DFT results

Compound	Space group	Case	expt.	Functional	Remark	Calculated E$_g$ [eV]
orthorhombic CaZrO3	Pnma	-	-	HSE06 hybrid DFT	-	5.7
MnNi2In3	P4/mmm	at 3 GPa	-	r2SCAN meta-GGA	-	0.0
L12 PtNi$_3$	-	strained +2.4% in shear between [110] and [001]	-	DFT-LDA	-	0.0
mercury oxide (HgO)	P6$_3$mc	-	HgO (Pnma): band gap = 2.19 eV (powder, photoconductivity)	CAM-B3LYP	doubtful	1.4
CoRu5Sn6	C2/m	+2.4% biaxial strain in the (001) plane, other dimensions held	-	DFT (PBEsol)	-	0.0
Ag2CuAsSe4	Aem2	-	-	HSE06 hybrid DFT	-	0.0
copper gallium aluminum sulfide (Cu$_2$GaAlS$_4$)	I-4	-	-	LDA (VWN)	-	1.1
Al$_4$N$_3$As	Cm	-	-	DFT (PBEsol)	-	0.0
magnesium mercury zinc telluride (MgHg$_2$Zn$_3$Te$_6$)	Pmm2	-	-	AM05	-	0.5
NbZrW2C4	P2/m	on the lattice of HfZrW2C4	-	r2SCAN meta-GGA	-	0.0
Pt2PdNi4	C2/m	no spin	-	DFT-LDA	-	0.0
NaAgI6	P-1	+1.5% biaxial strain in the (001) plane	-	LC-ωPBE	doubtful: it relaxed to a cell whose proportions differ from the given one's by over 8%	5.4
AgH2OCl	Pmma	-	-	DD-PBE0	-	3.9
LiSr2AuO4	P4/mmm	-2% biaxial strain in the (001) plane	-	DFT (PBEsol)	-	1.2
intermetallic IrCo$_4$Ag$_3$	P3m1	-	-	PBEsol+DMFT	-	0.0
intermetallic Ni$_5$Sn	R32	ferromagnetically ordered	-	HSE06 hybrid DFT	-	0.0